Simulation summary

Calculations on vacancy-ordered double perovskite cesium hexabromostannate(IV) with PBEsol+D3(BJ)-ATM+SOC yield a calculated smallest direct gap of 0.958 eV.
With r²SCAN, we obtain for weberite-type NbGd3O7 (space group No. 20) (at 10 GPa) a magnetic moment of 1.91 μB per atom.
With DD-r2SCANH, we obtain for Zn7BaO8 (space group No. 156) a calculated bandgap of 2.92 eV.
With r²SCAN, we obtain for Cr7Ge (space group No. 200) (-1% biaxial strain in the (111) plane) a calculated bandgap of 0.00 eV.
Calculations on C8H6BrN3O2 (space group P-1) (at 2 GPa) with rVV10 yield a volume of 9.7 A^3/atom. In the lab, C8H6BrN3O2 (P-1) at ambient pressure shows a volume of 11.27 Å³/atom (298 K, diffraction).
Calculations on IrNTe (space group No. 14) with GGA-PBEsol yield a compression modulus of 199 GPa.
With GGA-PBEsol, we obtain for MgHg5Se2Te4 (space group P3m1) a density of 7.223 g/cm³, a mean nearest-neighbour (NN) spacing of 2.745 Å, a lattice constant a of 4.509 Å and a Hg-site bond length averaged over the 4 nearest neighbours of 2.763 Å.
Calculations on PbY2C (space group No. 194) with SevenNet-l3i5 (machine-learned potential) yield a heat of formation of -0.56 eV/atom.